Simulation summary

Q: What does GGA-PBE give for VReS4 (P-6m2) (remark: doubtful: it includes the strain energy of another functional's geometry)?
A: The ΔEf is -0.64 eV atom⁻¹.

As measured, unstrained TiO2 (phase not stated) has a refractive index of 2.9 (at 488 nm, 298 K). As measured, unstrained TiO2 (rutile, P42/mnm) has an electronic permittivity of 7.
Task: estimate the GGA-PBEsol result for TiO2 (P3221) (-2.4% biaxial strain in the (11-20) plane).
Answer: lowest optical phonon frequency at Γ (imaginary shown as negative) 71.45 1/cm, mean high-frequency relative permittivity 3.748 and n∞ (orientational average) 1.936

Task: estimate the GGA-PBE result for NaLiV2O4 (P-3m1).
Answer: Debye temperature derived from elastic moduli 791.8 K

Q: What does TPSS give for HfVO4 (P4/mmm)?
A: The total magnetic moment per atom is 0.17 μB per atom.

Task: estimate the GGA-PBEsol result for Co3Ni3P2As4 (Cm) (under biaxial strain of +1.6% in the (010) plane).
Answer: longest As–neighbour distance in the first coordination sphere 2.469 Å and strain perpendicular to the (010) plane -1.633 %

Q: What does WC give for a sheet of GeSnSe4?
A: The calculated minimum direct energy gap is 0.428 eV.

Q: What does PBE+U give for Pb2HgS2Se (P3m1)?
A: The me* is 0.21 mₑ.

When Pd (Fm-3m) is measured, the bulk modulus is 180 GPa (fcc).
Q: What does LDA give for face-centered cubic palladium?
A: The bulk modulus is 226 GPa.

Task: estimate the LDA result for VHfS4 (P2/m) (remark: doubtful: it includes the strain energy of another functional's geometry).
Answer: ΔEf -1.28 eV atom⁻¹

Q: What does WC give for a sheet of SnGeS4?
A: The conduction band minimum below the vacuum level is 5.89 eV.

Q: What does r2SCAN+D3(BJ) give for Ga4Al2P3As3 (P3m1)?
A: The calculated minimum direct energy gap is 1.285 eV.

Q: What does MACE-MPA-0 (machine-learned potential) give for Mg2CdZnO4 (Imm2)?
A: The arithmetic mean of the Voigt and Reuss shear moduli is 68.05 GPa, the Young's modulus E in the Hill approximation is 176.3 GPa, the largest normal-mode wavenumber at the simulation cell's Brillouin-zone center is 538.6 1/cm and the configurational energy relative to the ordered P4mm structure containing 29% unlike pairs is 0.490 meV per atom.

Q: What does GGA-PBE give for ScYO3 (R-3c)?
A: The ΔEf is -3.33 eV atom⁻¹.

Q: What does optB88-vdW give for InGa2AlSe6 (R3) (-1% [0001] uniaxial strain)?
A: The cell volume per atom is 23.5 Å^3/atom.

When unstrained Al4C3 (R-3m) is measured, the volume is 11.42 Å³/atom (diffraction).
Task: estimate the GGA-PBEsol result for rhombohedral aluminium carbide (R-3m) (+2% [0001] uniaxial strain).
Answer: cell volume per atom 11.7 Å^3/atom

Task: estimate the PBE0@PBE result for RbAgO (I4/mmm) (under biaxial strain of -1% in the (100) plane).
Answer: calculated E_gap 3.70 eV